crystal, space group, case, functional, remark, volume [Å³/atom], measured
SrPbS2, "R-3m, #166", -, vdW-DF2, -, 29.3, -
K2Li2ZrTe4, "C222, #21", -, optB88-vdW, -, 33.7, -
Ba3InO, "Pm-3m, #221", -, SevenNet-l3i5 (machine-learned potential), -, 34.3, -
K2TlTaSe4, "I-42m, #121", -, MACE-MPA-0+D3(BJ) (machine-learned potential), -, 30.1, -
hafnon (hafnium orthosilicate), -, ε_biax = +1.5% in the (001) plane, DFT-PBEsol, -, 11.0, unstrained HfSiO4 (I41/amd): volume 10.73 Å³/atom (diffraction)
GeAlSbSe, "P3m1, #156", -, HSE06+D3(BJ), -, 26.0, -
tetragonal BaO2, I4/mmm, +0.75% uniaxial strain along [110], DFT-PBEsol, -, 16.1, unstrained BaO2 (I4/mmm): volume 16.33 Å³/atom (diffraction)
CrAgTe4, "P2/m, #10", -, optPBE-vdW, not the ground state, 28.7, -